Computed values

AgY2Cd (No. 123), -1.2% equibiaxial strain in (001) by MACE-MPA-0 (machine-learned potential) (remark: without LO-TO splitting) -> highest zone-center phonon frequency 121 cm⁻¹
CaSiAs2 (I-42d) by DFT-LDA -> volume 22.8 Å³ per atom
Pb2Cd2STe3 (No. 156) by vdW-DF3-opt1 -> formation energy -0.33 eV per atom
germanium oxide (No. 33) by r2SCAN meta-GGA -> volume 15.4 Å³ per atom [measured: GeO2 (P42/mnm): volume 9.20 Å³/atom (diffraction)]